Computed values

Li2Sc3Ti2Ga3H8 (space group P4/mmm, #123)
functional: r2SCAN
magnetic moment: 0.00 Bohr magnetons per atom

indium(III) selenide (space group Cc, #9), non-spin-polarized
functional: r2SCAN+rVV10
mean atomic volume: 29.1 A^3/atom
lab value: In2Se3 (R-3m): volume = 27.85 Å³/atom (diffraction)